Simulation summary

Zr2TiS3Se3 (R3), -0.5% uniaxial strain along [11-20] | rev-vdW-DF2 | cell volume per atom: 22.6 Å^3/atom
Hf8Co (I4/mmm) | PET-OMat-S (machine-learned potential) | cell volume per atom: 20.7 Å^3/atom
Ag2CuIn2 (I4mm) | HSE | near-Fermi-level density of states (DOS, window half-width ≈ 0.2 eV): 0.253 states/eV per atom
SrCuSi (P6_3/mmc) | HISS+SOC | cell volume per atom: 22.9 Å^3/atom
V2MoGe2Si4 (C2), at 6 GPa | DFT-LDA | near-Fermi-level density of states (DOS, window half-width ≈ 0.2 eV): 0.488 states/eV per atom
Na2AgPd3Al4 (P-4m2) | GGA-PBEsol | near-Fermi-level density of states (DOS, window half-width ≈ 0.2 eV): 0.376 states/eV per atom
delafossite YCuO2 (R-3m), +2% biaxial strain in the (0001) plane | HSE | calculated bandgap energy: 3.92 eV [experiment: unstrained YCuO2 (phase not stated): optical gap = 3.5 eV]
Y4Sc3 (I4/mmm) | GGA-PBEsol | near-Fermi-level density of states (DOS, window half-width ≈ 0.2 eV): 1.672 states/eV per atom | G_VRH: 23.45 GPa | Young's modulus E in the Hill approximation: 60.12 GPa | C11: 83.36 GPa | C12: 14.78 GPa | C13: 39.05 GPa
TaNbIr6 (P-6m2), +3% biaxial strain in the (0001) plane | GGA-PBEsol | near-Fermi-level density of states (DOS, window half-width ≈ 0.2 eV): 0.407 states/eV per atom | E_strain: 54.38 meV/atom | mean in-plane normal stress in the tension-positive convention: 18.45 GPa
Rb2Au6SnPb (R3m) | LAK (remark: doubtful: so small a gap may close between the k-points) | median photon energy of the optical transitions: 1.158 eV
Cd2CuC10N4O8H14Cl4 (P-1) | PET-OMat-S (machine-learned potential) | G_VRH: 6.39 GPa | Young's modulus E in the Hill approximation: 16.82 GPa | Poisson's ratio (Voigt–Reuss–Hill average): 0.316 | longitudinal wave speed cL in a polycrystal: 3.292 km s⁻¹ | aggregate shear-wave velocity VS: 1.709 km s⁻¹ | ΘD (elastic): 240.9 K
C2Cl4N3P (Cmcm) | r²SCAN+D3(BJ)-ATM | calculated bandgap energy: 3.98 eV
Ba4SbTe2I (I4/mmm) | HSE | calculated bandgap energy: 1.22 eV
HfGeSi4N8 (Pm) | GFN1-xTB (tight binding) | aggregate shear-wave velocity VS: 2.628 km s⁻¹ | ΘD (elastic): 383.8 K
2H-tungsten diselenide (P6_3/mmc) | TASK | hole effective mass (harmonic mean over directions): 0.785 m₀ [experiment: WSe2 (single layer, P63/mmc): hole mass = 0.54 m_e (monolayer, film, ARPES)]
Mn2AuSnS4 (I-42m) | MACE-MPA-0 (machine-learned potential) | ΔHf: -0.36 eV/atom
UPdGe (P-62m) | SevenNet-0 (machine-learned potential) | lowest optical-branch frequency at the BZ center (negative for an imaginary mode): 34.72 cm⁻¹
InMnOSe (P4/nmm) | r²SCAN+rVV10 (remark: doubtful: it includes the strain energy of another functional's geometry) | ΔHf: -0.90 eV/atom
BaZrAs2 (P63/mmc), +1% biaxial strain in the (10-10) plane | HSE | calculated bandgap energy: 0.00 eV
copper aluminate (Fd-3m), +1% uniaxial strain along [111], other dimensions held | r²SCAN | magnetic moment: 0.14 μB per atom
Ag2Cr3TaS8 (R-3m), spins 120° order | GGA-PBEsol | maximum local spin moment: 2.679 Bohr magnetons | energy relative to the ferromagnetically initialized state: 27.18 meV per Cr atom | near-Fermi-level density of states (DOS, window half-width ≈ 0.4 eV): 0.219 states/eV per atom
Ta2MoOs (Fm-3m), on the lattice of Ta2MoFe | rSCAN | near-Fermi-level density of states (DOS, window half-width ≈ 0.2 eV): 0.251 states/eV per atom | mean Fermi velocity ⟨vF⟩: 5.269 10⁵ m/s
Ni4BGe (P4/mmm), on the lattice of Ni4BSi | GGA-PBEsol | near-Fermi-level density of states (DOS, window half-width ≈ 0.2 eV): 0.323 states/eV per atom | G_VRH: 57.39 GPa | Young's modulus E in the Hill approximation: 159.8 GPa | C11: 313.5 GPa | C12: 206.8 GPa | C13: 214.7 GPa
Au2ZnGeS2Se2 (Fmm2) | DFT-LDA (remark: doubtful: it includes the strain energy of another functional's geometry) | ΔHf: -0.20 eV/atom
BaCa2Cu2Ga2 (R-3m) | r²SCAN | calculated bandgap energy: 0.00 eV
V3CoNi2Si3 (P3m1) | SevenNet-0 (machine-learned potential) | C11: 225.1 GPa | C12: 162.6 GPa | C13: 152.5 GPa | C33: 185.9 GPa | C44: -7.39 GPa
CdPb4Se5 (I4/mmm), +1% biaxial strain in the (110) plane | GFN1-xTB (tight binding) | E_strain: 3.160 meV/atom | mean in-plane normal stress in the tension-positive convention: 1.751 GPa
Sc4AsS4 (C2/m) | r²SCAN+D3(BJ)-ATM | cell volume per atom: 20.1 Å^3/atom
Ti2TaNbNi2Al10 (I4/mmm) | optB86b-vdW | calculated bandgap energy: 0.00 eV
SrMnHgGa2 (P4/mmm) | GGA-PBEsol | near-Fermi-level density of states (DOS, window half-width ≈ 0.2 eV): 0.350 states/eV per atom | spin polarization near the Fermi level: -15.60 % | maximum local spin moment: 1.118 Bohr magnetons
C10Br8 (P2_1/c) | vdW-DF3-opt2 | cell volume per atom: 20.8 Å^3/atom [experiment: C10Br8 (Pbcn): volume = 20.44 Å³/atom (100 K, diffraction)]
B2 RhAl (Pm-3m), -0.75% biaxial strain in the (001) plane | GGA-PBEsol | near-Fermi-level density of states (DOS, window half-width ≈ 0.2 eV): 0.315 states/eV per atom | mean Fermi velocity ⟨vF⟩: 5.223 10⁵ m/s | E_strain: 1.638 meV/atom | mean in-plane normal stress in the tension-positive convention: -2.407 GPa